When a 2D form of ZrVS4 is calculated with PBEsol, the calculated band gap is 0.00 eV.

When trigonal VMoSe2Te2 [P3m1] is calculated with vdW-DF-cx, the density of states within about 0.2 eV of the Fermi level is 0.256 states/eV per atom, the spin polarisation near the Fermi level is -41.16 % and the largest spin moment on one atom is 0.938 μB.

In experiments on CoAl (Pm-3m), the formation enthalpy is -108 kJ/mol, or -0.561 eV per atom (give or take 0.03, by calorimetry, though another measurement gave -0.694 eV). We ran MACE-MPA-0 (machine-learned potential) on trigonal cobalt aluminide (CoAl) [P3m1] and found that its formation energy is -0.07 eV per atom.

When CuAu-ordered InGaSb2 (+2% [110] uniaxial strain) is calculated with PBE (remark: without LO-TO splitting), the highest zone-center phonon frequency is 191 cm⁻¹.

We ran GLLB-SC on trigonal Al2AsP [P3m1] (under biaxial strain of +1.5% in the (10-10) plane) and found that its calculated smallest direct gap is 3.112 eV.

When rhombohedral PbCdS2 [R3m] (at 2 GPa) is calculated with PBE, the hole mass (harmonic mean over directions) is 0.874 m_e.

When rhombohedral copper gallium sulfide (CuGaS2) [R-3m] (under biaxial strain of +1.5% in the (0001) plane) is calculated with PBEsol, the density of states within about 0.2 eV of the Fermi level is 0.380 states/eV per atom, the mean Fermi velocity is 4.349 10⁵ m/s, the energy relative to the unstrained cell is 3.619 meV/atom and the mean in-plane stress, positive in tension is 2.675 GPa.

When cubic Ti6Ni7Ga16 [Fm-3m] is calculated with PET-OMat-S (machine-learned potential), the volume is 14.4 Å³ per atom.

We ran PBE on monoclinic AuCu3Sn4 [C2/m] (under biaxial strain of -2.25% in the (001) plane) and found that its density of states within about 0.2 eV of the Fermi level is 0.307 states/eV per atom, its energy relative to the unstrained cell is 8.985 meV/atom and its mean in-plane stress, positive in tension is -3.177 GPa.

We ran MACE-MPA-0 (machine-learned potential) on orthorhombic Ru3Ni [Pmmm] (under biaxial strain of +1% in the (001) plane) and found that its energy relative to the unstrained cell is 4.421 meV/atom and its mean in-plane stress, positive in tension is 5.272 GPa.

When tetragonal Mn2PtZn [P4mm] is calculated with PBE (remark: not the ground state), the volume is 14.2 Å³ per atom.

When WSSe (alloy, P63/mmc) is measured, the optical gap is 1.77 eV (1 layer, micro-photoluminescence peak). When hexagonal WSSe [P-6m2] is calculated with PBE+D3(BJ), the calculated smallest direct gap is 0.401 eV.

When GeSiO4 [Fmmm] (at 3 GPa) is calculated with PBE, the longest distance from O to its first shell of neighbours is 1.740 Å and the change in volume is -2.620 %.

We ran PBE on NbTaSi2 [Amm2] and found that its calculated band gap is 0.00 eV.

When monoclinic Sc2MgCdAl2O8 [Pm] is calculated with PBEsol, the formation energy is -2.92 eV per atom.

When trigonal Mo2S3Se [P3m1] (+1.5% [1-100] uniaxial strain) is calculated with MACE-MPA-0+D3(BJ) (machine-learned potential), the volume is 18.5 Å³ per atom.

We ran LDA on rhombohedral Al7Te10 [R32] and found that its mean electron effective mass is 0.78 electron masses.

In experiments on AgTaO3 (R3c), the volume is 12.10 Å³/atom (diffraction). We ran RPBE on rhombohedral silver tantalate (AgTaO3) [R-3c] and found that its volume is 12.8 Å³ per atom.

We ran PBEsol+D3(BJ) on tellurium-I and found that its lowest optical phonon at the zone centre (negative if imaginary) is 80.06 cm⁻¹.

When rhombohedral Fe3PO4F3 [R3] is calculated with PBE+U, the net magnetic moment is 0.00 μB per atom.

As measured, AlGa2N3 (alloy, P63mc) has a band gap of 4.09 eV (film, photoluminescence peak). We ran HSE06@PBE on tetragonal AlGa2N3 [I-4m2] and found that its calculated band gap is 3.76 eV.

Experiment gives unstrained CaF2 (Fm-3m) a smallest direct gap of 12.1 eV (far-UV reflectance). We ran r2SCAN on fluorite calcium fluoride (under biaxial strain of -1% in the (001) plane) and found that its calculated smallest direct gap is 8.354 eV.

Measurements on Al2SiO5 (kyanite, P-1) at ambient pressure find a band gap of 9.4 eV (300 K, normal-incidence specular reflectance). We ran HSEsol on kyanite (Al2SiO5) [P-1] (at 1.5 GPa) and found that its calculated smallest direct gap is 7.832 eV.

We ran PW91 on orthorhombic Sn3Si5Ge8 [Pmm2] and found that its formation energy is 0.07 eV per atom.

We ran MACE-MPA-0 (machine-learned potential) on tetragonal AlGaB2P4 [P-42m] (remark: without LO-TO splitting) and found that its highest zone-center phonon frequency is 471 cm⁻¹.

When orthorhombic SrHgPBr [Pmm2] (-1% [001] uniaxial strain) is calculated with PBE, the lowest optical phonon at the zone centre (negative if imaginary) is 35.46 cm⁻¹.

When trigonal TiSnS4 [P-3m1] (under biaxial strain of +2.4% in the (0001) plane) is calculated with PBE+D3(BJ), the calculated band gap is 0.21 eV.

When trigonal La2Au2GeIn [P3m1] is calculated with PBE, the density of states within about 0.2 eV of the Fermi level is 0.661 states/eV per atom.

We ran r2SCAN on rhombohedral Ti4CrFe2Ir [R3m] (remark: doubtful: it includes the strain energy of another functional's geometry) and found that its formation energy is -0.38 eV per atom.

We ran PBEsol on MgZnSn2O6 [R3] (+1% biaxial strain in the (0001) plane) and found that its lattice constant a is 5.344 Å, its lattice constant c is 13.98 Å, its density is 6.096 g/cm³, its mean distance to the nearest neighbour is 2.046 Å, its shortest distance from Zn to its first shell of neighbours is 2.040 Å and its longest distance from Zn to its first shell of neighbours is 2.040 Å.

We ran PBE on hexagonal NbWCo6 [P-6m2] (+2.4% (0001) biaxial strain, out-of-plane dimension fixed) and found that its density of states within about 0.2 eV of the Fermi level is 1.000 states/eV per atom.

We ran Tersoff (force field) on 2H-silicon carbide (under biaxial strain of +1.6% in the (10-10) plane) and found that its energy relative to the unstrained cell is 8.604 meV/atom and its mean in-plane stress, positive in tension is 8.568 GPa.